Calculated properties

[GGA-PBEsol] SnSi3Ge4 (I-42m), [001]–[110] shear strain: +1.2% (remark: without LO-TO splitting): highest Γ-point phonon frequency = 401 cm⁻¹
[PET-OMat-S (machine-learned potential)] rock-salt TaC (Fm-3m), -2% equibiaxial strain in (001) (remark: without LO-TO splitting): highest Γ-point phonon frequency = 585 cm⁻¹
[GGA-PBEsol] Ge5Si9 (R3m) (remark: without LO-TO splitting): highest Γ-point phonon frequency = 488 cm⁻¹
[MACE-MPA-0 (machine-learned potential)] TaSiC2 (P3m1) (remark: without LO-TO splitting): highest Γ-point phonon frequency = 593 cm⁻¹
[SevenNet-0 (machine-learned potential)] Hg2PI (P3m1) (remark: without LO-TO splitting): highest Γ-point phonon frequency = 138 cm⁻¹
[GGA-PBEsol] InSc2AlN4 (P-4m2), +0.75% equibiaxial strain in (001) (remark: without LO-TO splitting): highest Γ-point phonon frequency = 660 cm⁻¹
[MACE-MPA-0 (machine-learned potential)] TaWAl (P-6m2) (remark: without LO-TO splitting): highest Γ-point phonon frequency = 190 cm⁻¹
[PET-OMat-S (machine-learned potential)] PbZnS2 (P3m1) (remark: without LO-TO splitting): highest Γ-point phonon frequency = 293 cm⁻¹
[GGA-PBEsol] TiGePTe2, sheet, +2% biaxial strain in its plane (remark: without LO-TO splitting): highest Γ-point phonon frequency = 284 cm⁻¹
[SevenNet-0 (machine-learned potential)] CdZn3O4 (Imm2) (remark: without LO-TO splitting): highest Γ-point phonon frequency = 552 cm⁻¹
[GGA-PBE] RuAl2 (I4/mmm) (remark: without LO-TO splitting): highest Γ-point phonon frequency = 435 cm⁻¹
[GGA-PBEsol] anatase-type ZrO2, +2% equibiaxial strain in (001) (remark: without LO-TO splitting): highest Γ-point phonon frequency = 568 cm⁻¹ [experiment: unstrained ZrO2 (monoclinic, P21/c): highest zone-centre phonon 753 cm⁻¹ (powder, Raman spectroscopy)]
[MACE-MPA-0 (machine-learned potential)] InGa4BN6 (P3m1) (remark: without LO-TO splitting): highest Γ-point phonon frequency = 1025 cm⁻¹
[SevenNet-l3i5 (machine-learned potential)] MgZnSe2 (R3m) (remark: without LO-TO splitting): highest Γ-point phonon frequency = 276 cm⁻¹
[GGA-PBE] Zn2SSe (P-4m2), +3% equibiaxial strain in (001), other strain components zero (remark: without LO-TO splitting): highest Γ-point phonon frequency = 246 cm⁻¹
[SevenNet-0 (machine-learned potential)] RuNiGe2 (P4/mmm), +1.5% biaxial strain in the (001) plane (remark: without LO-TO splitting): highest Γ-point phonon frequency = 194 cm⁻¹
[MACE-MPA-0 (machine-learned potential)] C, atomically thin sheet, uniaxial ΔL/L0 = -0.5% along the in-plane direction orthogonal to a shortest lattice vector (remark: without LO-TO splitting): highest Γ-point phonon frequency = 1238 cm⁻¹
[GGA-PBEsol] B2 CuPd (Pm-3m) (remark: without LO-TO splitting): highest Γ-point phonon frequency = 223 cm⁻¹
[PET-OMat-S (machine-learned potential)] ZrV4N5 (I4/mmm) (remark: without LO-TO splitting): highest Γ-point phonon frequency = 661 cm⁻¹
[PET-OMAD-S (machine-learned potential)] zinc-blende CuBr, +1% equibiaxial strain in (001) (remark: without LO-TO splitting): highest Γ-point phonon frequency = 142 cm⁻¹ [experiment: unstrained CuBr (F-43m): highest zone-centre phonon 138 cm⁻¹ (single crystal, 80 K, Raman)]
[GGA-PBE] YScO3 (R32) (remark: without LO-TO splitting): highest Γ-point phonon frequency = 589 cm⁻¹
[PET-OMat-S (machine-learned potential)] La2GaAlO6 (P4/mmm) (remark: without LO-TO splitting): highest Γ-point phonon frequency = 665 cm⁻¹
[GGA-PBEsol] HfSe2, atomically thin sheet, +4% in-plane biaxial strain (remark: without LO-TO splitting): highest Γ-point phonon frequency = 206 cm⁻¹
[PET-OMAD-S (machine-learned potential)] GaAlN2 (P3m1) (remark: without LO-TO splitting): highest Γ-point phonon frequency = 692 cm⁻¹